DFT results

Q: What does DFT-r2SCAN give for AgGaGeSe4 [I-4] (-1.2% uniaxial strain along [100])?
A: The average volume per atom is 25.4 Å³/atom.

Task: estimate the MACE-MPA-0 (machine-learned potential) result for SiGe3O8 [P-4] (+2.4% biaxial strain in the (001) plane, other dimensions held).
Answer: lowest zone-centre optic mode frequency (negative when imaginary) 36.58 cm-1

Q: What does r2SCAN+rVV10 give for 1T-stannic selenide?
A: The average volume per atom is 26.3 Å³/atom.
In the lab, it shows a volume of 25.64 Å³/atom (diffraction).

Q: What does optPBE-vdW give for KAuICl [R3m] (remark: doubtful: it relaxed to a cell whose proportions differ from the given one's by over 8%)?
A: The average electron effective mass is 0.54 m0.